DFT results

At the r2SCAN level, the As_C defect (5-fold site) in rhombohedral Al4C3 (1 in every 27 substituted) shows a lattice parameter a of 3.367 Å, a length of lattice vector c of 25.17 Å, an average distance from the dopant site to its 5 nearest neighbors of 2.319 Å and an atomic volume change ΔΩ/Ω0 of 2.638 %.
At the r2SCAN level, S substituting for Te (4-fold site) in Nb3Sb2Te5 (I-43m) (1 in 20) shows a lattice parameter a of 9.860 Å, an average distance from the dopant site to its 4 nearest neighbors of 2.823 Å and an atomic volume change ΔΩ/Ω0 of -1.043 %.
According to r2SCAN, Hg substituting for Ga (site 1 of 3) in Ca4MgGa3 (P4/mmm) (1 in 12) has a lattice parameter a of 5.247 Å, a length of lattice vector c of 7.455 Å, an average distance from the dopant site to its 8 nearest neighbors of 3.189 Å and an atomic volume change ΔΩ/Ω0 of 0.674 %.
At the r2SCAN level, the Pd_Ga defect in GaP (gallium phosphide) (1 in every 27 substituted) shows a lattice parameter a of 5.449 Å, an average distance from the dopant site to its 4 nearest neighbors of 2.342 Å and an atomic volume change ΔΩ/Ω0 of -0.175 %.
According to HSE06, the N_O defect (site 3 of 3) in monoclinic double perovskite HfLa2MgO6 (4.17% N substitution) has a lattice parameter a of 5.648 Å, a lattice parameter b of 5.763 Å, a length of lattice vector c of 9.862 Å, an average distance from the dopant site to its 4 nearest neighbors of 2.333 Å and an atomic volume change ΔΩ/Ω0 of 0.567 %.
At the r2SCAN level, Pt7SnSb2 (platinum tin antimonide) (I4/mmm, No. 139) shows a lattice parameter a of 3.979 Å, a length of lattice vector c of 22.87 Å, a ρ of 15.85 g/cm3, a mean nearest-neighbour distance of 2.717 Å and a min. internuclear distance of 2.683 Å.
According to HSE06, Be2Zn3SSe4 (I-4m2) has a lattice parameter a of 3.813 Å and a length of lattice vector c of 27.46 Å.
According to r2SCAN, the I_Te defect in Pt3Bi4Te2 (platinum bismuth telluride) (P31m, No. 157) (1 in every 6 substituted) has a lattice parameter a of 7.144 Å, a length of lattice vector c of 5.547 Å, an average distance from the dopant site to its 3 nearest neighbors of 2.808 Å and an atomic volume change ΔΩ/Ω0 of 0.719 %.
At the r2SCAN level, the Ti-Pd compound Ti2Pd5 (P-1, No. 2) shows a lattice parameter a of 4.697 Å, a lattice parameter b of 6.709 Å and a length of lattice vector c of 7.200 Å.
According to r2SCAN, the Au_Hf defect (15-fold site) in Hf5Ge3 (hafnium germanide) (P63/mcm, No. 193) (1 in every 20 substituted) has a lattice parameter a of 7.945 Å, a length of lattice vector c of 5.596 Å, an average distance from the dopant site to its 15 nearest neighbors of 3.413 Å and an atomic volume change ΔΩ/Ω0 of 0.648 %.
At the r2SCAN level, the La-Pd-Ga-Al compound La2Pd4Ga3Al (P-4m2, No. 115) shows a lattice parameter a of 4.410 Å and a length of lattice vector c of 10.09 Å.
At the r2SCAN level, Cd3S2Te (Cm, No. 8) shows a lattice parameter a of 7.449 Å, a lattice parameter b of 12.97 Å and a length of lattice vector c of 4.320 Å.
According to r2SCAN+D3(BJ), the Hg_Ga defect (site 2 of 4) in Al4Ga4Se7Te (P3m1, No. 156) (1 in every 16 substituted) has a lattice parameter a of 3.803 Å, a length of lattice vector c of 32.35 Å, an average distance from the dopant site to its 4 nearest neighbors of 2.624 Å and an atomic volume change ΔΩ/Ω0 of -0.365 %.
According to r2SCAN, the Co-Rh-Al compound CoRh15Al16 (Fm-3m, No. 225) has a lattice parameter a of 11.88 Å.
At the HSE06 level, a two-dimensional structure of Pt2SSe3 shows a lattice parameter a of 3.648 Å, a lattice parameter b of 12.64 Å and a distance between the outermost atomic planes of 2.770 Å.
At the HSE06 level, the Ti_Ge defect (site 2 of 3) in triclinic CaGe2O5 (1 in every 12 substituted) shows a lattice parameter a of 5.446 Å, a lattice parameter b of 5.545 Å, a length of lattice vector c of 6.948 Å, an average distance from the dopant site to its 6 nearest neighbors of 1.947 Å and an atomic volume change ΔΩ/Ω0 of 0.963 %.
At the r2SCAN level, B4O7Sn (Pmn21, No. 31) shows a lattice parameter a of 10.89 Å, a lattice parameter b of 4.455 Å and a length of lattice vector c of 4.240 Å.
According to PBEsol, AsTeU (P4/nmm, No. 129) has a lattice parameter a of 4.071 Å and a length of lattice vector c of 8.656 Å. As measured, AsTeU (P4/nmm) has a = 4.167, c = 8.764 Å (diffraction).
At the r2SCAN level, the Mo_V defect (6-fold site) in Nb-V compound NbV2 (P63/mmc, No. 194) (12.5% Mo substitution) shows a lattice parameter a of 5.149 Å, a length of lattice vector c of 8.012 Å, an average distance from the dopant site to its 6 nearest neighbors of 2.527 Å and an atomic volume change ΔΩ/Ω0 of 1.720 %.
According to r2SCAN, the Y_La defect in La-Sc-Ir-Ga compound La2ScIr4Ga3 (C222, No. 21) (1 in every 6 substituted) has a lattice parameter a of 5.977 Å, a lattice parameter b of 5.984 Å, a length of lattice vector c of 10.83 Å, an average distance from the dopant site to its 17 nearest neighbors of 3.345 Å and an atomic volume change ΔΩ/Ω0 of -0.838 %.
According to r2SCAN+rVV10, the Re_Sb defect in Sb2SnTe4 (R-3m, No. 166) (1 in every 8 substituted) has a lattice parameter a of 4.323 Å, a length of lattice vector c of 40.94 Å, an average distance from the dopant site to its 6 nearest neighbors of 2.727 Å and an atomic volume change ΔΩ/Ω0 of -3.166 %.
According to PBEsol, VFeIrRh (I-4m2) (remark: doubtful) has a lattice parameter a of 3.791 Å and a length of lattice vector c of 7.160 Å.
According to r2SCAN, the Se_Te defect (site 4 of 4) in Cd5STe4 (Cm, No. 8) (1 in every 12 substituted) has a lattice parameter a of 14.99 Å, a lattice parameter b of 4.527 Å, a length of lattice vector c of 11.07 Å, an average distance from the dopant site to its 4 nearest neighbors of 2.683 Å and an atomic volume change ΔΩ/Ω0 of -1.299 %.
At the r2SCAN level, the Bi_Sb defect (site 2 of 3) in AsCo4Sb3 (Pmm2, No. 25) (1 in every 12 substituted) shows a lattice parameter a of 3.777 Å, a lattice parameter b of 5.138 Å, a length of lattice vector c of 6.556 Å, an average distance from the dopant site to its 6 nearest neighbors of 2.613 Å and an atomic volume change ΔΩ/Ω0 of 0.766 %.
At the HSE06 level, CaTi2O4-type Cr2MgO4 (remark: not the ground state) shows a lattice parameter a of 2.869 Å, a lattice parameter b of 9.476 Å and a length of lattice vector c of 9.651 Å. As measured, it has a = 2.851, b = 9.489, c = 9.679 Å (powder, X-ray diffraction, on the paper's own axes).
According to PBEsol, the Au_Pt defect in La-Ru-Ir-Pt compound La8RuIrPt2 (P2/m, No. 10) (1 in every 8 substituted) has a lattice parameter a of 6.705 Å, a lattice parameter b of 8.492 Å, a length of lattice vector c of 6.811 Å, an average distance from the dopant site to its 6 nearest neighbors of 3.017 Å and an atomic volume change ΔΩ/Ω0 of 0.144 %.
At the r2SCAN level, Zn8NiP15 (zinc nickel phosphide) (P1, No. 1) shows a lattice parameter a of 7.229 Å, a lattice parameter b of 7.560 Å and a length of lattice vector c of 8.841 Å.
At the r2SCAN level, BaCaCu2Si2 (P-3m1) shows a lattice parameter a of 4.092 Å and a length of lattice vector c of 9.325 Å.
At the r2SCAN level, hcp Al shows a lattice parameter a of 2.819 Å and a length of lattice vector c of 4.636 Å.
According to r2SCAN, the Hf_Nb defect in Nb-V-Mo compound NbVMo6 (Amm2, No. 38) (1 in every 4 substituted) has a lattice parameter a of 4.452 Å, a lattice parameter b of 6.307 Å, a length of lattice vector c of 8.919 Å, an average distance from the dopant site to its 8 nearest neighbors of 2.763 Å and an atomic volume change ΔΩ/Ω0 of 0.446 %.
According to r2SCAN, the Zn_In defect (site 1 of 8) in As3In8P2Sb3 (Cm, No. 8) (1 in every 24 substituted) has a lattice parameter a of 7.572 Å, a lattice parameter b of 4.372 Å, a length of lattice vector c of 28.99 Å, an average distance from the dopant site to its 4 nearest neighbors of 2.563 Å and an atomic volume change ΔΩ/Ω0 of -1.188 %.
According to r2SCAN+D3(BJ), the As_Se defect (site 3 of 5) in HfSSe5Zr2 (P3m1, No. 156) (1 in every 20 substituted) has a lattice parameter a of 3.754 Å, a length of lattice vector c of 18.18 Å, an average distance from the dopant site to its 3 nearest neighbors of 2.646 Å and an atomic volume change ΔΩ/Ω0 of -1.098 %.